{"compound": "LiSb3O4Cl2", "space_group": "Amm2", "method": "r²SCAN+rVV10", "average volume per atom [Å³ per atom]": 16.2}
{"compound": "ZnBeSe2", "space_group": "I-42d", "method": "DFT (r2SCAN)", "average volume per atom [Å³ per atom]": 19.8}
{"compound": "Mg4TeSe3", "space_group": "P-43m", "method": "r²SCAN+rVV10", "average volume per atom [Å³ per atom]": 27.8}
{"compound": "CaNi2SnAs", "space_group": "I4mm", "method": "DFT (r2SCAN)", "average volume per atom [Å³ per atom]": 18.2}
{"compound": "C49 titanium disilicide", "space_group": "Cmcm", "method": "DFT (r2SCAN)", "average volume per atom [Å³ per atom]": 14.2, "expt.": "TiSi2 (Fddd): volume = 14.14 Å³/atom (diffraction)"}
{"compound": "Gd3TcO7", "space_group": "Cmcm", "method": "DFT (r2SCAN)", "average volume per atom [Å³ per atom]": 13.1}
{"compound": "AlZrTaO6", "space_group": "P42nm", "method": "DFT (r2SCAN)", "average volume per atom [Å³ per atom]": 11.1}
{"compound": "ilmenite silver metaantimonate", "space_group": "R-3", "method": "DFT (r2SCAN)", "average volume per atom [Å³ per atom]": 13.8, "expt.": "AgSbO3 (Fd-3m): volume = 13.44 Å³/atom (298 K, diffraction)"}
{"compound": "Zr3Co8Cu", "space_group": "R3m", "method": "DFT (r2SCAN)", "average volume per atom [Å³ per atom]": 13.4}
{"compound": "LiBC4N4 (LiTCB)", "space_group": "P-43m", "method": "hybrid DFT (HSE06)", "average volume per atom [Å³ per atom]": 16.7}
{"compound": "Li4AgF5", "space_group": "C2/m", "method": "DFT (r2SCAN)", "average volume per atom [Å³ per atom]": 9.8}
{"compound": "Ti2Pd3", "space_group": "Cmcm", "method": "DFT (r2SCAN)", "average volume per atom [Å³ per atom]": 15.4, "expt.": "volume = 15.33 Å³/atom (diffraction)"}